Calculated properties

ScTiNO₂ [I2₁2₁2₁] by TASK -> theoretical lowest direct bandgap 2.362 eV
ordered In₀.₆Al₀.₄As [R3m], +4.5% axial strain in the [0001] direction by r²SCAN50 -> theoretical lowest direct bandgap 2.899 eV, E_strained − E_unstrained 20.27 meV atom⁻¹, longitudinal stress in uniaxial tension (+) or compression (−) 5.700 GPa
Cs3H2F [Immm] by HSE06 hybrid DFT -> theoretical lowest direct bandgap 3.782 eV
ZnInAlS₄ [I4̄], +3% biaxial strain in (100), no Poisson relaxation by DFT (PBEsol) -> theoretical lowest direct bandgap 1.938 eV
ZnCd₂Se₃ [P3m1] by HSE06 hybrid DFT -> theoretical lowest direct bandgap 1.609 eV; vs experiment: ZnCd2Se3 (alloy, P63mc): band gap 1.99 eV (295 K, photoluminescence)
AuBiOTe [Cmme], at p = 1.5 GPa by HSE06 hybrid DFT -> theoretical lowest direct bandgap 0.725 eV
ZnIn₂SiN₄ [I4̄2m], constrained to the ZnIn₂GeN₄ lattice by HSE06 hybrid DFT -> theoretical lowest direct bandgap 2.064 eV
YWN3 [Pm] by DD-PBE0 -> theoretical lowest direct bandgap 1.462 eV
yttrium(III) selenide [C2/m], biaxial ε_∥ = +1.5%, (001) plane by DFT (PBEsol) -> theoretical lowest direct bandgap 1.533 eV
LuAgS₂ [C2] by HSE06 hybrid DFT -> theoretical lowest direct bandgap 3.365 eV
RbMg₄P₂As [P4/mmm], +3.6% axial strain in the [100] direction by HSE06 hybrid DFT -> theoretical lowest direct bandgap 2.033 eV, E_strained − E_unstrained 8.509 meV atom⁻¹, longitudinal stress in uniaxial tension (+) or compression (−) 2.971 GPa
calcite-type magnesium carbonate, biaxial ε_∥ = -1.5%, (0001) plane by GLLB-SC -> theoretical lowest direct bandgap 8.865 eV